crystal; space group; system; theory; remark; result; lab value
rock-salt LaS; Fm-3m, No. 225; -; GGA-PBEsol; -; "isotropic Poisson ratio (VRH) 0.292; longitudinal wave velocity of the polycrystalline aggregate 5.050 km s⁻¹; polycrystalline transverse sound velocity 2.736 km s⁻¹; elastic-constant Debye temperature T_D 313.1 K"; Debye temperature 276 K (calorimetric, low-temperature specific heat)
monoclinic C6H6BrN; P21/m, No. 11; at 3 GPa; r²SCAN+rVV10; doubtful; electron effective mass 2.70 m0; -